Simulation summary

| formula | space group | system | method | remark | result | measured |
|---|---|---|---|---|---|---|
| m-LaNbO₄ | - | Zn_Nb center, 1 in 4 | hybrid DFT (HSE06) | - | calculated widest gap in the density of states around E_F 2.633 eV; calculated ε(lowest unoccupied) − ε(highest occupied) 0.612 eV; net spin magnetisation per cell 3 μ_B; max. atomic spin moment m_s 0.889 μ_B | undoped LaNbO4 (monoclinic fergusonite, C2/c): band gap 4.35 eV (powder, UV-vis diffuse reflectance) |
| MoSi2-type Ti2Pd | I4/mmm | Na substituting for Ti, 1 in 18 | HISS | - | near-Fermi-level density of states (DOS, window half-width ≈ 0.4 eV) 0.531 states/eV per atom | - |
| GaSe | C2/m, no. 12 | 2D sheet, 1 layer | SOGGA | - | electron affinity (EA) 3.58 eV | GaSe (phase not stated): electron affinity 3.35 eV |
| K₂Li₂TiSe₄ | C222, no. 21 | - | hybrid DFT (HSE06) | - | calculated electronic band gap 2.80 eV | - |
| CaZn₂AlSi | I-4m2, no. 119 | (100) facet, 10.0 Å film | rev-vdW-DF2 | - | near-Fermi-level density of states (DOS, window half-width ≈ 0.2 eV) 0.389 states/eV per atom | - |
| Ti2InS | R-3m | Hf substituting for Ti, 1 in 14 | hybrid DFT (HSE06) | - | near-Fermi-level density of states (DOS, window half-width ≈ 0.4 eV) 0.590 states/eV per atom | - |
| Cu₅Si | P-62m, no. 189 | - | PET-OMAD-S (machine-learned potential) | - | Hill shear modulus 48.73 GPa; isotropic Young's modulus in the Voigt–Reuss–Hill (VRH) scheme 131.4 GPa; elastic stiffness coefficient c11 203.7 GPa; elastic stiffness coefficient c12 128.6 GPa; elastic stiffness coefficient c13 95.07 GPa; elastic stiffness coefficient c33 260.4 GPa | - |
| Hf₂TiN₂O₃ | Amm2, no. 38 | - | PBE0 | - | calculated widest gap in the density of states around E_F 3.984 eV; calculated ε(lowest unoccupied) − ε(highest occupied) 3.984 eV | - |
| Ni7In3 | C2/m | (010) surface, 5.7 Å film | DFT (r2SCAN) | - | specific surface energy 1.66 J m-2 | - |
| CaAuAl | P-62m, no. 189 | (10-10) facet, 12.3 Å film | DFT (r2SCAN) | - | electron work function 2.77 eV | - |
| BaAg₂SiS₃Se | Cm, no. 8 | Cl_Se center, 1 in 4 | DFT (r2SCAN) | - | calculated widest gap in the density of states around E_F 1.004 eV; calculated ε(lowest unoccupied) − ε(highest occupied) 0.000 eV | - |
| Cu₄GaTe₅ | Cm, no. 8 | V_Te⁰ center (site 3 of 5), 30-atom cell, from the pure elements | DFT (PBEsol) | - | formation energy 1.39 eV | - |
| La₃Ni₃Ge₂ | Cmcm, no. 63 | (010) facet, 10.3 Å film | DFT (r2SCAN) | - | near-Fermi-level density of states (DOS, window half-width ≈ 0.2 eV) 0.674 states/eV per atom | - |
| Na₂ScSbTe₄ | P2/m, no. 10 | V_Na⁰ center (site 1 of 2), 32-atom cell, from the pure elements | BLYP | doubtful: it includes the strain energy of another functional's geometry | formation energy 1.82 eV | - |
| 4Hb-TaS2 | P63/mmc | Au substituting for Ta (site 1 of 2), 1 in 12 | r2SCAN+D3(BJ) | - | near-Fermi-level density of states (DOS, window half-width ≈ 0.4 eV) 0.501 states/eV per atom | - |
| PdZrSb₂ | P4/nmm, no. 129 | (100) facet, 8.5 Å film | DFT (r2SCAN) | - | near-Fermi-level density of states (DOS, window half-width ≈ 0.2 eV) 0.648 states/eV per atom | - |